| compound | space group | measured | theory | computed electronic band gap [eV] |
|---|---|---|---|---|
| BaAl2B2O7 | R32 | optical gap = 6.19 eV | r2SCAN+D3(BJ) | 5.28 |